delafossite PdCoO2
functional: HSE06
mean atomic volume: 10.2 Å³ per atom

hexagonal MoSn2 intermetallic [P6222]
functional: PBEsol
mean atomic volume: 20.4 Å³ per atom

monoclinic PdCu3Au intermetallic [Cm], under 4 GPa
functional: EAM (force field)
mean atomic volume: 13.2 Å³ per atom

trigonal ordered TaW4.5Mo0.5 [P-3m1], -0.8% (11-20) biaxial strain
functional: PBEsol
mean atomic volume: 15.8 Å³ per atom

rhombohedral Co3Ni3In2 intermetallic [R3m]
functional: PBEsol
mean atomic volume: 12.6 Å³ per atom

cubic BaB6 (barium boride) [Pm-3m]
functional: PET-OMat-S (machine-learned potential)
mean atomic volume: 11.2 Å³ per atom
measured: volume = 11.11 Å³/atom (diffraction)

tetragonal Zr5Ni2Pd intermetallic [P-4m2]
functional: PBEsol
mean atomic volume: 17.8 Å³ per atom

cubic LuWF6 (lutetium tungsten fluoride) [Fm-3m]
functional: optB88-vdW
mean atomic volume: 18.5 Å³ per atom